DFT results

Compound	Symmetry	lab value	Theory	Volume [Å³/atom]
Fe2O(PO4)	I41/amd	Fe2O(PO4) (C2/c): volume = 11.10 Å³/atom (diffraction)	r²SCAN+U	11.3